DFT results

rev-vdW-DF2 run on SnHf4S4Se6 [P3m1, trigonal], +1% uniaxial deformation along [1-100] finished: atomic volume = 24 Å3/atom
GGA-PBEsol run on V2Nb2CN3 [Cmmm, orthorhombic] finished: atomic volume = 10 Å3/atom
r2SCAN+D3(BJ) run on ZrHfS3Se [Cm, monoclinic] finished: atomic volume = 23 Å3/atom
GGA-PBEsol run on GaMn16Ge [C2/m, monoclinic] finished: atomic volume = 11 Å3/atom
r2SCAN meta-GGA run on PtAgCuAl [Pmmm] finished: atomic volume = 14 Å3/atom
MEAM (force field) run on L12 Ni3Pt [Pm-3m, cubic], -1% isotropic strain within the (111) plane finished: atomic volume = 12 Å3/atom
GGA-PBEsol run on MgCd6ZnS8 [P-42m], at 1 GPa finished: atomic volume = 23 Å3/atom
GGA-PBEsol run on FePt6Ni [P4/mmm], +3% biaxial strain in the (001) plane finished: atomic volume = 14 Å3/atom
rVV10 run on C4H12Cl2PtS2 [P2_1/c, monoclinic] finished: atomic volume = 11 Å3/atom
HSE06 hybrid DFT run on InPdAu2 [I4/mmm, tetragonal] finished: atomic volume = 18 Å3/atom
rigid-ion Morse (force field) run on cassiterite (SnO2) finished: atomic volume = 12 Å3/atom [experiment: volume = 11.92 Å³/atom (diffraction)]
GGA-PBEsol run on GaZnCu2Te4 [Fmm2, orthorhombic] finished: atomic volume = 26 Å3/atom
EAM (force field) run on Co3Ni [P-6m2], at 8 GPa finished: atomic volume = 11 Å3/atom
MACE-MPA-0 (machine-learned potential) run on GaInSc2O6 [R-3, rhombohedral], R-3 chemical order, 33% hetero-pairs finished: atomic volume = 13 Å3/atom
DFT-LDA run on CO2 [Pbcn, orthorhombic], at 3 gigapascals finished: atomic volume = 11 Å3/atom [experiment: CO2 (Pa-3) at ambient pressure: volume = 14.82 Å³/atom (150 K, diffraction)]
GGA-PBEsol run on Tb2O2Se [I4/mmm, tetragonal] finished: atomic volume = 17 Å3/atom